When unstrained Cr2B (I4/mcm) is measured, the volume is 9.67 Å³/atom (diffraction).
Task: estimate the r²SCAN result for dichromium boride (Cr2B) (I4/mcm, No. 140) (+2% uniaxial deformation along [001]).
Answer: volume 9.3 A^3/atom

Task: estimate the r²SCAN result for ordered Mg1.75Cd0.25Si (P-43m, No. 215) ([110]–[001] shear strain: +1.5%).
Answer: strain energy per atom 0.644 meV atom⁻¹ and σ_shear 0.678 GPa

Q: What does r²SCAN give for RuAgF6 (R-3, No. 148) (+1.2% uniaxial deformation along [0001])?
A: The total magnetic moment per atom is 0.38 Bohr magnetons per atom.

Experimentally, unstrained LuVO4 (I41/amd) has a band gap of 3.87 eV (luminescence excitation spectra).
Q: What does HSE06 give for scheelite-type lutetium vanadate (+3% uniaxial deformation along [110])?
A: The calculated band gap E_g is 4.00 eV.

Q: What does MACE-MPA-0 (machine-learned potential) give for SrPb5Te6 (C2/m, No. 12) (biaxially strained by +3% in the (001) plane)?
A: The strain energy per atom is 9.844 meV atom⁻¹ and the mean biaxial stress (tension positive) is 1.434 GPa.

Q: What does PBEsol+SOC give for Cu2CoAl3 (P4/mmm, No. 123)?
A: The total magnetic moment per atom is 0.06 Bohr magnetons per atom.

Q: What does HSE06 give for Na2NiS2 (Ibam, No. 72) (remark: not the ground state)?
A: The total magnetic moment per atom is 0.40 Bohr magnetons per atom.

When FeGe (P6/mmm) is measured, the ordered moment is 1.67 μB (hexagonal, for Fe, 4.2 K).
Q: What does AM05 give for hexagonal iron monogermanide (P6/mmm, No. 191)?
A: The DOS within ~0.2 eV of E_F is 0.839 states/eV per atom, the spin polarization ratio near the Fermi energy is -58.88 % and the largest on-site spin moment is 1.337 Bohr magnetons.

Task: estimate the PBEsol result for CrAl4 (I4/m, No. 87) (spin-restricted).
Answer: volume 14.2 A^3/atom

Q: What does r²SCAN give for Al2Ga2SnO8 (C2/m)?
A: The average electron effective mass is 0.34 m_0.

Q: What does rVV10 give for HfSnMgN (Cmcm, No. 63)?
A: The formation energy from the elements is -0.16 eV per atom.

Task: estimate the TPSS result for L12 VPd3 (+1.5% uniaxial deformation along [001]).
Answer: total magnetic moment per atom 0.32 Bohr magnetons per atom

Task: estimate the MACE-MPA-0 (machine-learned potential) result for TaV8Mo (C2/m, No. 12).
Answer: volume 14.1 A^3/atom

Q: What does LDA give for Ga2Al3B3N8 (P-6m2, No. 187)?
A: The calculated min. direct gap is 1.514 eV.

Task: estimate the PET-OMat-S (machine-learned potential) result for Fe6GaCd (P4/mmm, No. 123).
Answer: volume 13.0 A^3/atom

Task: estimate the HSE06 result for La2Cr3Si (P6_3/mmc, No. 194).
Answer: calculated band gap E_g 0.00 eV

Task: estimate the EAM (force field) result for Pt2NiCu9 (Cmmm, No. 65).
Answer: bulk modulus K 154 GPa

Task: estimate the r²SCAN+D3(BJ) result for vanadyl dibromide (VOBr2) (Immm, No. 71) (antiferromagnetic order between adjacent (001) planes).
Answer: total magnetic moment per atom 0.00 Bohr magnetons per atom

Task: estimate the PBEsol result for InAlS2 (Cm).
Answer: formation energy from the elements -0.79 eV per atom

Task: estimate the SevenNet-0+D3(BJ) (machine-learned potential) result for ordered Hf0.75Zr0.25O2 (P-1, No. 2).
Answer: G_H 83.86 GPa, aggregate Young's modulus Y (VRH) 219.8 GPa, largest normal-mode wavenumber at the simulation cell's Brillouin-zone center 666.5 1/cm, energy relative to the Pm ordering -0.178 meV atom⁻¹, Voigt-Reuss-Hill Poisson ratio ν_VRH 0.310 and polycrystalline longitudinal elastic wave velocity v_l 5.401 km/s

Q: What does SOGGA give for Ti3NbC3 (Cmcm)?
A: The volume is 11.3 A^3/atom.

Q: What does rVV10 give for MnGeI4 (C2/m, No. 12)?
A: The softest optical mode frequency at q = 0 (negative if unstable) is 47.89 1/cm.

Task: estimate the r²SCAN result for Mn4N3 (I4/mmm, No. 139).
Answer: total magnetic moment per atom 1.66 Bohr magnetons per atom

Task: estimate the r²SCAN result for FePSe (P2_1/c, No. 14) (-0.75% uniaxial deformation along [001]).
Answer: volume 14.3 A^3/atom

As measured, ZnTe (F-43m) has a band gap of 2.26 eV (298 K).
Task: estimate the WC result for ZnTe (P42/mnm).
Answer: calculated min. direct gap 1.136 eV

Task: estimate the r²SCAN result for CaCd5As4 (P-3m1, No. 164) (constrained to the CaMg5As4 lattice).
Answer: calculated band gap E_g 0.00 eV

Experimentally, Ge (Fd-3m) has a volume of 22.64 Å³/atom (298 K, diffraction).
Task: estimate the r²SCAN result for 2H-germanium.
Answer: volume 22.8 A^3/atom

Task: estimate the HSE06 result for Pb2HfNbO6 (I4mm, No. 107).
Answer: calculated band gap E_g 0.00 eV

Task: estimate the r²SCAN result for ordered Hf0.25Zr0.25Ti0.5O2 (Cm, No. 8) (biaxially strained by -0.8% in the (001) plane).
Answer: volume 12.7 A^3/atom

Q: What does r²SCAN+D3(BJ) give for yttrium disulfide (YS2) (C2/m, No. 12)?
A: The calculated min. direct gap is 2.439 eV.

Q: What does HSE06 give for HfNb3N2 (P4mm)?
A: The bulk modulus K is 230 GPa.

Task: estimate the LDA result for Ga2Se3S2 (Cm, No. 8).
Answer: calculated min. direct gap 1.835 eV